First-principles data

## ReWTe₄ (Cm)
r2SCAN meta-GGA results
DOS near EF (about ±0.2 eV): 0.334 states/eV per atom

## ordered GaTe₀.₅Se₀.₅ (P3̄m1), -2.4% uniaxial strain along [0001]
PBE+D3(BJ) results
mean strain normal to the load axis: 0.310 %

## TaSSe (P63mc), at 1 GPa
rev-vdW-DF2 results
mean atomic volume: 20.4 A^3/atom

## SnGeSb₄Te₈, 2D form
DFT (PBEsol) results
harmonic mean of the directional hole effective masses: 0.350 m_0

## double perovskite MoZnBa₂O₆
DFT (PBE) results
unit-cell parameter a: 8.180 Å
theoretical density: 6.456 g/cm³
mean distance to the closest neighbouring atom: 2.150 Å
measured: a = 8.103 Å

## NbSe₂ (niobium diselenide), 2D form
r2SCAN meta-GGA results
lowest zone-center optical phonon frequency (negative if imaginary): 128.5 cm⁻¹

## TiNbAlC (P-3m1), +2.4% uniaxial strain along [1-100], other dimensions held
DFT (PBE) results
remark: doubtful: the k-mesh, or the interpolation on it, may be too coarse
DOS near EF (about ±0.2 eV): 0.327 states/eV per atom

## MgNaAs (P4/nmm), +2.4% biaxial strain in the (001) plane
DFT (PBE) results
mean atomic volume: 24.1 A^3/atom
measured: unstrained MgNaAs (P4/nmm): volume = 23.18 Å³/atom (diffraction)

## ordered GdSe₀.₅Te₀.₅ (R3̄m)
SevenNet-l3i5 (machine-learned potential) results
incompressibility: 60 GPa

## ReWSe₂Te₂ (P3m1)
r²SCAN+rVV10 results
remark: doubtful: it includes the strain energy of another functional's geometry
formation energy from the elements: -0.11 eV per atom

## BaCrSb2 (I4/mmm), +1.6% uniaxial strain along [001], other dimensions held
DFT (PBEsol) results
mean distance to the closest neighbouring atom: 2.996 Å
shortest Sb–neighbor distance in the first coordination shell: 2.708 Å
maximum distance from Sb to its first-shell neighbors: 3.056 Å

## CdSiN₂ (R3m), +1% biaxial strain in the (0001) plane
PET-MAD-S 1.6 (machine-learned potential) results
remark: without LO-TO splitting
highest Γ-point phonon frequency: 1061 cm⁻¹